DFT results

Formula & Space group & Case & Theory & Remark & Result & measured \\
\hline
GaY$_{6}$As$_{2}$ & - & (10-10) film, with a thickness of about 14 Å, orientation given in the ordered crystal's own axes & HSE12s & - & computed VBM–CBM gap 0.00 eV & - \\
tetragonal Zr$_{4}$Mg$_{5}$ & No. 139 & (110) surface, 13.9 Å slab & rMS-RPBEl & - & work function φ 3.51 eV & - \\
trigonal Cu$_{2}$Pt & No. 164 & (11$\bar{2}$0) surface, 5.3 Å slab & EV93 & - & electronic DOS in a window of about ±0.2 eV centered on the Fermi energy 0.412 states/eV per atom & - \\
tetragonal Bi$_{2}$SnCd & No. 122 & (110) surface, 7.1 Å slab & mBEEF & - & electronic DOS in a window of about ±0.2 eV centered on the Fermi energy 0.144 states/eV per atom & - \\
rhombohedral AuBa$_{2}$O$_{2}$I & No. 166 & (11$\bar{2}$0) surface, 4.3 Å slab & sX-LDA & - & computed minimum direct band gap 3.335 eV & - \\
tetragonal ordered Hf$_{0.2}$Ti$_{0.8}$N & No. 139 & point defect $\mathrm{Ta_{Hf}}$, 1 in every 5 substituted & r²SCAN+SOC & doubtful: it includes the strain energy of another functional's geometry & substitution energy E$_{sub}$ 1.39 eV & - \\
tetragonal SnS (tin monosulfide) & No. 87 & (110) surface, 11.8 Å slab & HISS & - & computed minimum direct band gap 2.364 eV & bulk SnS (orthorhombic layered, Pnma): smallest direct gap 1.33 eV (single crystal, 300 K, spectroscopic ellipsometry) \\
Sc5O2 & P-1 & Mo substituting for Sc (site 3 of 3), 1 in 20 & DFT-HSE06 & - & electronic DOS in a window of about ±0.4 eV centered on the Fermi energy 0.561 states/eV per atom & - \\
cubic SnCdCs$_{2}$Cl$_{6}$ & No. 225 & point defect $\mathrm{Br_{Cl}}$, 1 in every 18 substituted & DFT-HSE06 & - & computed width of the largest electronic gap close to E$_{F}$ 2.588 eV; computed energy of the lowest unoccupied state relative to the highest occupied state 2.588 eV & - \\
tetragonal Pd$_{4}$RuTi$_{3}$ & No. 123 & (110) surface, 11.2 Å slab & DFT-r2SCAN & - & surface energy γ 1.85 J m-2 & - \\
CuTiO3 & P-1 & F substituting for O (site 3 of 3), 1 in 18 & DFT-r2SCAN & doubtful & cell spin magnetic moment 0.360 Bohr magnetons; largest local magnetic moment (spin contribution) 0.622 Bohr magnetons & - \\
tetragonal NpOSe & No. 129 & - & DFT-r2SCAN & doubtful & electronic DOS in a window of about ±0.4 eV centered on the Fermi energy 0.777 states/eV per atom; electron spin polarization in an energy window around E$_{F}$ 96.31 % & - \\